Simulation summary

crystal	symmetry	system	theory	remark	CBM depth below vacuum [eV]	lab value
alpha-tin monoselenide	-	atomically thin sheet, 3 layers	rev-vdW-DF2	-	3.79	SnSe (orthorhombic (GeS-type, Pnma)): electron affinity = 4.03 eV ((100) face, photoemission plus optical absorption)
In$_{4}$P$_{2}$AsSb	Cm, #8	(010)-oriented surface, 6.6 Å film	PBE	-	4.41	-
InGaSSe	R3m	sheet, 2 layers	LDA	doubtful	4.15	-
InTe (indium monotelluride)	R3m, #160	atomically thin sheet, 2 layers	vdW-DF	-	4.45	-
MoS$_{2}$ (molybdenum disulphide)	-	atomically thin sheet, under +1.5% of biaxial strain in its plane	PBE	-	4.31	-
CsLiBr$_{2}$	P4/nmm, #129	(100)-oriented surface, 15.7 Å film	PBE+D3	-	1.83	-
Sb$_{3}$GaSe$_{4}$Te$_{2}$	-	atomically thin sheet	r²SCAN	doubtful	4.64	-
KMgAs	P6$_{3}$mc, #186	(11$\bar{2}$0)-oriented surface, 6.7 Å film	PBEsol	-	3.05	-
B$_{3}$N$_{2}$As	Imm2, #44	(100)-oriented surface, 5.7 Å film	PBE	-	3.21	-
YCl$_{3}$ (yttrium chloride)	C2/m, #12	atomically thin sheet, 1 layer	r²SCAN+D3(BJ)	-	3.16	-
3R-molybdenum ditelluride	-	atomically thin sheet, 2 layers	r²SCAN+rVV10	doubtful	3.98	MoTe2 (P63/mmc): electron affinity = 4.14 eV (film, 5.6 nm, UPS valence edge combined with the Tauc gap)
corundum-type indium(III) sulfide	-	(0001)-oriented surface, 11.7 Å film	LDA	-	6.18	-